trigonal ScGaBN₃ (P3̄m1, #164), at the lattice parameters of ScAlBN₃
functional: LAK
calculated E_g: 1.13 eV

trigonal CSi₃ (P3m1, #156), under an applied pressure of 1.5 GPa
functional: r²SCAN
calculated E_g: 0.00 eV

tetragonal Mg₃ZnO₄ (P4/mmm, #123)
functional: GGA-PBEsol
relative total energy (R3̄m phase taken as zero): -2.13 meV atom⁻¹

tetragonal NiCu₂ (I4/mmm, #139), +1.6% (001) biaxial strain
functional: DFT-LDA
remark: without LO-TO splitting
highest-frequency Γ mode without LO–TO splitting: 268 cm^-1

rhombohedral Mg₅ZnSe₆ (R3, #146)
functional: GGA-PBE
effective mass of electrons: 0.18 m0

half-Heusler MnCoTe
functional: GGA-PBEsol
mean atomic volume: 16.0 Å3/atom

orthorhombic RbFeTiO₄ (Imm2, #44)
functional: PBE+U
mean atomic volume: 19.8 Å3/atom

double perovskite Cs₂AgAsCl₆ (Fm3̄m, #225)
functional: GGA-PBEsol
orientationally averaged electronic relative permittivity ε_r,∞: 4.862
long-wavelength index of refraction (isotropic average): 2.205
signed birefringence (n_ε − n_ω): 0.000

Ba3ZrSn2O9 (Cmmm), -1.5% biaxial strain in the (001) plane
functional: GGA-PBE
a: 5.845 Å
b: 17.53 Å
lattice constant c: 4.259 Å
density ρ: 6.731 g/cm3
⟨d_NN⟩: 2.243 Å
shortest Ba nearest-neighbour distance: 2.896 Å

cubic BaCaTi₂O₆ (Fm3̄m, #225)
functional: GGA-PBE
ΔH_f: -3.07 eV atom⁻¹

monoclinic SrNi₂S₃O₉ (P2₁, #4)
functional: PBE+U
ΔH_f: -1.80 eV atom⁻¹

ZnSeO3 (Pbca), +2.25% uniaxial strain along [100]
functional: GGA-PBEsol
remark: doubtful: the k-points may have missed a band edge, or a crossing of bands
calculated minimum direct band gap: 4.097 eV

tetragonal CoNiGeSi (P4mm, #99), +1.5% (100) biaxial strain
functional: DFT-LDA
mean density of states in a window of roughly ±0.2 eV centred on E_F: 0.493 states/eV per atom
average band velocity magnitude at E_F: 3.370 10⁵ m/s
energy relative to the unstrained structure: 2.041 meV atom⁻¹
average of the two in-plane principal stresses (tension taken as positive): 1.900 GPa

trigonal TiCo₂Cu (P3m1, #156)
functional: MACE-MPA-0 (machine-learned potential)
remark: without LO-TO splitting
highest-frequency Γ mode without LO–TO splitting: 237 cm^-1

NbN (P63mc)
functional: GGA-PBE
a: 3.187 Å
lattice constant c: 6.009 Å
density ρ: 6.718 g/cm3
⟨d_NN⟩: 1.982 Å
experimental value: NbN (hexagonal): density 8.4 g/cm³

orthorhombic Pb₃HfTi₂O₉ (Cmmm, #65), under an applied pressure of 4 GPa
functional: r2SCAN+rVV10
calculated E_g: 2.43 eV

rock salt lanthanum monosulfide (Fm3̄m, #225)
functional: GGA-PBEsol
mean atomic volume: 24.4 Å3/atom
experimental value: volume 25.08 Å³/atom (diffraction)

trigonal GeSi₅C₅Sn (P3m1, #156), +1% equibiaxial strain in (0001), other strain components zero
functional: PET-OMat-S (machine-learned potential)
energy relative to the unstrained structure: 2.574 meV atom⁻¹
average of the two in-plane principal stresses (tension taken as positive): 3.196 GPa

Al4AsPSb2 (Pm), at 4.5 GPa
functional: HSE06@PBE
calculated E_g: 1.12 eV

rhombohedral YSc₂In₂N₅ (R3m, #160)
functional: PET-MAD-S 1.6 (machine-learned potential)
remark: without LO-TO splitting
highest-frequency Γ mode without LO–TO splitting: 656 cm^-1

Li2CdSiO4 (C2221), +0.5% uniaxial strain along [001]
functional: GGA-PBE
remark: doubtful
hole effective mass (harmonic mean over directions): 3.247 m0

orthorhombic SnGeO₄ (Pmn2₁, #31)
functional: GGA-PBEsol
mean atomic volume: 10.8 Å3/atom

rhombohedral TiTaCo₃Al₃ (R3̄m, #166)
functional: r²SCAN
density ρ: 7.601 g/cm3
⟨d_NN⟩: 2.634 Å
a: 5.367 Å
lattice constant c: 12.78 Å
mean Ta-site bond distance (CN = 12): 2.659 Å

orthorhombic Nb₃Al₅ (Pmmm, #47), -0.75% (001) biaxial strain
functional: PET-OMat-S (machine-learned potential)
energy relative to the unstrained structure: 1.244 meV atom⁻¹
average of the two in-plane principal stresses (tension taken as positive): -1.600 GPa

cubic Cd₄Te₃Se (Pm3̄m, #221)
functional: GGA-PBE
mean atomic volume: 27.8 Å3/atom

trigonal CaGaGeH (P3m1, #156)
functional: GGA-PBE
a: 4.155 Å
lattice constant c: 4.792 Å
density ρ: 4.251 g/cm3
shortest Ca nearest-neighbour distance: 2.422 Å
longest Ca bond length in the first coordination shell: 2.422 Å
experimental value: a = 4.151, c = 4.8 Å (diffraction)

MgZnO2 (P-4m2), -0.75% biaxial strain in the (001) plane
functional: optB88-vdW
mean atomic volume: 12.2 Å3/atom

orthorhombic In₂GaN₂Sb (Imm2, #44)
functional: GGA-PBEsol
ΔH_f: 0.04 eV atom⁻¹

monoclinic Sc₇AlN₈ (C2/m, #12), -1.2% strain applied along the [100] axis
functional: GGA-PBEsol
energy relative to the unstrained structure: 1.887 meV atom⁻¹
uniaxial stress (tension positive): -4.538 GPa

C40 tantalum digermanide, +3% strain applied along the [0001] axis
functional: GGA-PBEsol
mean density of states in a window of roughly ±0.2 eV centred on E_F: 0.432 states/eV per atom
uniaxial stress (tension positive): 10.62 GPa

tetragonal KNaNiF₄ (I4mm, #107), -2% strain applied along the [110] axis
functional: GGA-PBEsol
net spin moment: 0.29 μB/atom

tetragonal SnNiPF (P4/mmm, #123), under an applied pressure of 12 GPa
functional: GGA-PBEsol
mean density of states in a window of roughly ±0.2 eV centred on E_F: 0.849 states/eV per atom
average band velocity magnitude at E_F: 2.680 10⁵ m/s
spin polarization near the Fermi level: -74.72 %
max. atomic spin moment m_s: 0.596 μB